DFT (r2SCAN) run on In2LiSbTe2 (No. 119), +1.5% biaxial strain parallel to (110), zero out-of-plane strain (remark: without LO-TO splitting) finished: highest-frequency Γ mode without LO–TO splitting = 289 1/cm
DFT (PBEsol) run on Rb4Cs2OTe2 (No. 12) finished: average volume per atom = 37.6 Å3/atom
DFT-LDA run on TaW2Ti (Imm2), on the lattice of TaW2Mo finished: average DOS within approximately ±0.2 eV of the Fermi level = 0.893 states/eV per atom, Fermi velocity averaged over the Fermi surface = 4.384 10⁵ m/s
HSE12 run on AlW (No. 227) (remark: without LO-TO splitting) finished: highest-frequency Γ mode without LO–TO splitting = 364 1/cm
DFT (r2SCAN) run on Ag3Cd2BiO6 (C2/m), -3% biaxial strain in the (010) plane finished: calculated band-gap energy = 0.00 eV
DFT (r2SCAN) run on Pt3MnO6 (No. 65) (remark: not the ground state) finished: largest local spin magnetic moment μ_spin = 4.397 μ_B
hybrid DFT (HSE06) run on Bi2MgO6 (No. 162) finished: formation energy per atom = -1.09 eV per atom
vdW-DF-cx run on B2 ruthenium aluminide (No. 221), -4.5% [111] uniaxial strain finished: (ρλ)_ab = 5.564 10⁻¹⁶ Ω m², ρλ product along [001] = 5.518 10⁻¹⁶ Ω m², total energy per atom referenced to zero strain = 33.74 meV per atom, axial stress under uniaxial loading (tensile positive) = -19.15 GPa
DFT (PBEsol) run on CuGaC4N4 (P-43m), -0.75% uniaxial strain along [111] finished: lowest zone-center optical phonon frequency (negative if imaginary) = 70.18 1/cm, one-third of the trace of the high-frequency dielectric tensor = 2.905, directionally averaged long-wavelength refractive index = 1.704, n_e − n_o = -0.007
hybrid DFT (HSE06) run on LaCuO3 (R-3c), +1.2% uniaxial strain along [11-20] (remark: doubtful: it relaxed to a cell whose proportions differ from the given one's by over 8%) finished: average volume per atom = 11.8 Å3/atom; vs observed: unstrained LaCuO3 (R-3c): volume = 11.54 Å³/atom (diffraction)
DFT-LDA run on NiPdGe (No. 129), +0.5% [110] uniaxial strain finished: average DOS within approximately ±0.2 eV of the Fermi level = 0.158 states/eV per atom, total energy per atom referenced to zero strain = 0.241 meV per atom, axial stress under uniaxial loading (tensile positive) = 1.117 GPa
DFT (PBEsol) run on InAgMgSe3 (No. 8) finished: formation energy per atom = -0.63 eV per atom
DFT (r2SCAN) run on Pd2Ti (No. 139), -3% [001] uniaxial strain finished: lattice constant a = 3.283 angstrom, length of lattice vector c = 8.408 angstrom, ρ = 9.553 g/cm^3, average nearest-neighbor distance = 2.681 angstrom, min. Pd–1NN distance = 2.681 angstrom, longest Pd–X distance (X = first-shell neighbor) = 3.283 angstrom; vs observed: unstrained Pd2Ti (MoSi2 type, I4/mmm): a = 3.24, c = 8.48 Å
HISS run on Hf2VS3Se3 (No. 156) finished: magnetization M = 0.13 Bohr magnetons per atom
Stillinger-Weber (force field) run on Zn2HgCd3Te6 (No. 156) finished: elastic tensor component C44 = 15.98 GPa, ν (Hill average) = 0.319, polycrystalline longitudinal sound velocity = 3.407 km s⁻¹, polycrystalline shear wave velocity = 1.755 km s⁻¹, Θ_D (elastic) = 184.5 K
RPA@r2SCAN run on magnesium metasilicate (No. 11) finished: formation energy per atom = -3.07 eV per atom; vs observed: MgSiO3 (enstatite (orthorhombic), Pbca): formation enthalpy = -1546.8 kJ/mol (298.15 K)
hybrid DFT (HSE06) run on ZrAgGa2 (P4/mmm), +3% biaxial strain in the (001) plane, other dimensions held finished: average DOS within approximately ±0.2 eV of the Fermi level = 0.299 states/eV per atom, Fermi velocity averaged over the Fermi surface = 7.650 10⁵ m/s, total energy per atom referenced to zero strain = 22.10 meV per atom, mean in-plane stress σ_∥ (positive = tensile) = 6.333 GPa
rVV10 run on SnGe3SeTe3 (No. 6), -1.5% biaxial strain parallel to (001) finished: lowest zone-center optical phonon frequency (negative if imaginary) = 16.97 1/cm
DFT (r2SCAN) run on W2TiN3 (No. 186), lattice fixed to that of TiNb2N3 finished: average nearest-neighbor distance = 1.960 angstrom, mean distance between the tungsten site and the 4 closest atoms = 2.087 angstrom
DFT (r2SCAN) run on ordered In0.25Al0.75P (No. 25) finished: one-third of the trace of the high-frequency dielectric tensor = 7.828, directionally averaged long-wavelength refractive index = 2.798
SOGGA run on BiCdCsBr6 (No. 149) (remark: doubtful) finished: directionally averaged hole effective mass (harmonic mean) = 6.547 m_e
r2SCAN+D3(BJ) run on VS2IBr (No. 2), lattice fixed to that of NbS2IBr (remark: without LO-TO splitting) finished: highest-frequency Γ mode without LO–TO splitting = 607 1/cm
DFT (r2SCAN) run on Ti2N2O (No. 69) finished: ρ = 3.295 g/cm^3, average nearest-neighbor distance = 1.884 angstrom, average distance from Ti to its 5 nearest neighbors = 1.962 angstrom
BEEF-vdW run on hexagonal vanadium diboride finished: average DOS within approximately ±0.4 eV of the Fermi level = 0.412 states/eV per atom, Drude plasma energy ħω_p averaged over directions = 5.936 eV, Drude ħω_p (ab-plane component) = 5.625 eV, Drude plasma energy ħω_p along the c axis = 6.514 eV, bulk resistivity × MFP, directional mean = 7.244 10⁻¹⁶ Ω m², (ρλ)_ab = 7.861 10⁻¹⁶ Ω m²